Crystal & Symmetry & Case & measured & Method & Remark & Result \\
\hline
Cd1 Ga1 Ge1 H1 & P3m1, #156 & - & - & GGA-PBE & doubtful & mean nearest-neighbour distance 2.108 angstrom \\
Mg2 O3 Zn1 & P$\bar{3}$m1, #164 & (0001) in-plane biaxial strain of +2.4% & - & r2SCAN+D4 & - & volume 10 A^3/atom \\
Cr3Fe3Ni2C2 & P-4m2 & +1.6% uniaxial strain along [110], other dimensions held & - & PET-OMat-S (machine-learned potential) & - & energy relative to the unstrained structure 2.197 meV/atom; σ$_{uniaxial}$ (tensile > 0) 3.978 GPa \\
ordered Hg$_{0.5}$Zn$_{0.5}$ & P4/mmm, #123 & - & - & r²SCAN & - & volume 20 A^3/atom \\
Ru6 Si6 Zr1 & P6/mmm, #191 & - & - & GGA-PBEsol & - & density of states within about 0.4 eV of the Fermi energy 0.870 states/eV per atom; spin polarization P close to the Fermi level -0.81 %; largest on-site spin moment 0.107 μB \\
ordered In$_{0.8}$Ga$_{0.2}$P & Imm2, #44 & -1.2% uniaxial deformation along [001] & unstrained In0.8Ga0.2P (alloy, F-43m): band gap = 1.54 eV (single crystal, 300 K, direct, absorption) & LDA & - & computed energy band gap 0.7 eV \\
Al1 Si2 Y2 & Immm, #71 & (001) in-plane biaxial strain of +1.5% & - & PET-OMat-S (machine-learned potential) & - & energy relative to the unstrained structure 4.736 meV/atom; avg. in-plane stress (+ = tension) 2.461 GPa \\
InGaP2 & P3m1 & on the lattice of InGaAs2 & - & LDA & - & minimum optical phonon frequency ω$_{min}$ at the Γ point (imaginary modes negative) 69.68 cm-1 \\
Ge4 S2 Se1 Te1 & Pm, #6 & - & - & rev-vdW-DF2 & - & computed energy band gap 0.4 eV \\
ordered Sn$_{0.1}$Si$_{0.4}$Ge$_{0.5}$ & I$\bar{4}$m2, #119 & (001) in-plane biaxial strain of -1.2% & - & HSE06 & - & computed E$_g$^dir 0.872 eV \\
Ag1 Bi1 O2 & C2/c, #15 & constrained to the KBiO$_2$ lattice & - & GGA-PBE & - & mean nearest-neighbour distance 2.087 angstrom; mean Ag-site bond distance (CN = 6) 2.924 angstrom \\
C1 Si1 Ta1 Zr1 & R3m, #160 & at 3 GPa & - & PET-MAD-S 1.6 (machine-learned potential) & - & volume 15 A^3/atom \\
indium monoselenide & - & isolated sheet & - & HSE06@PBE & - & computed energy band gap 2.4 eV \\
Ga2 Ni2 Sn1 & P4/mbm, #127 & - & - & GGA-PBE & - & density of states within about 0.2 eV of the Fermi energy 0.436 states/eV per atom \\
Ge2 Sb2 Se1 Te4 & Cm, #8 & (010) in-plane biaxial strain of -1.5% & - & GGA-PBEsol & - & maximum first-shell bond length around antimony 3.145 angstrom; strain along the (010) plane normal 0.133 % \\
Pt1 Sn4 & Ccce, #68 & - & - & r²SCAN & doubtful: it includes the strain energy of another functional's geometry & formation energy -0.2 eV atom⁻¹ \\
2H-gallium(II) sulfide & - & - & band gap = 2.59 eV (beta polytype, hexagonal, 77 K) & PBE0@PBE & - & computed energy band gap 2.9 eV \\
Al1 Cu2 Ga1 O4 & P$\bar{3}$m1, #164 & - & - & GGA-PBEsol & - & volume 10 A^3/atom \\
La2 Ni1 O4 & Fmmm, #69 & - & density = 7.02 g/cm³ (powder, 298 K, from literature cell parameters, X-ray density) & r²SCAN & - & unit-cell parameter a 5.476 angstrom; cell parameter along the b axis 5.478 angstrom; unit cell dimension c 12.49 angstrom; calculated density 7.098 g/cc; mean nearest-neighbour distance 2.129 angstrom; min. La–1NN distance 2.336 angstrom \\
Al1 Ga2 N1 P2 & P3m1, #156 & - & - & GGA-PBEsol & - & calculated density 3.896 g/cc; mean nearest-neighbour distance 2.157 angstrom; unit-cell parameter a 3.639 angstrom; unit cell dimension c 9.010 angstrom; first-shell ⟨d⟩ at the Ga site 2.159 angstrom \\
Ca1 S3 V1 & P4mm, #99 & magnetic moments reversed on every other (100) plane & - & GGA-PBE & - & magnetic moment 0.0 μ_B/atom \\
Ni6 Pd1 & Immm, #71 & (010) in-plane biaxial strain of +0.8% & - & GGA-PBEsol & - & volume 11 A^3/atom \\
Ba2 La1 O6 Sb1 & R$\bar{3}$, #148 & shear strain of +0.75% between the [1$\bar{1}$00] and [11$\bar{2}$0] directions & - & r²SCAN & - & mean nearest-neighbour distance 2.190 angstrom; min. La–1NN distance 2.358 angstrom; maximum first-shell bond length around lanthanum 2.365 angstrom \\
KCo2Hg9 & P6/mmm & -2% uniaxial strain along [1-100] & - & PET-OMat-S (machine-learned potential) & - & volume 25 A^3/atom \\
ordered Ge$_{2.5}$Si$_{0.5}$N$_4$ & F$\bar{4}$3m, #216 & (001) in-plane biaxial strain of -3% & - & GGA-PBE & - & avg. in-plane stress (+ = tension) -14.12 GPa \\
ordered In$_{1.5}$Ga$_{0.5}$O$_3$ & R3, #146 & (0001) in-plane biaxial strain of -2% & - & PET-OMat-S (machine-learned potential) & - & energy relative to the unstrained structure 10.06 meV/atom; avg. in-plane stress (+ = tension) -6.556 GPa \\
Al3 N2 P1 & P3m1, #156 & - & - & MACE-MPA-0 (machine-learned potential) & - & isotropic shear modulus μ (Hill approximation) 65.41 GPa; Young's modulus E in the Hill approximation 169.9 GPa; second-order elastic constant C$_{11}$ 218.5 GPa; second-order elastic constant C$_{12}$ 86.99 GPa; second-order elastic constant C$_{13}$ 91.64 GPa; second-order elastic constant C$_{33}$ 302.6 GPa \\
As4 In8 N1 P3 & R3m, #160 & - & - & GGA-PBEsol & - & bulk elastic modulus 64 GPa \\
La1 Lu1 Ni2 O6 & Imm2, #44 & in the ferromagnetic phase & - & GGA-PBE & doubtful & formation energy -2.1 eV atom⁻¹ \\
ordered Ga$_{0.5}$Al$_{0.5}$N & P3m1, #156 & (0001) in-plane biaxial strain of +1% & - & GGA-PBEsol & - & strain along the (0001) plane normal -0.524 % \\
C3 Ge1 Sn2 & P3m1, #156 & - & - & rev-vdW-DF2 & - & volume 15 A^3/atom \\
CsCl-type cobalt aluminide & - & - & - & EAM (force field) & - & volume 11 A^3/atom \\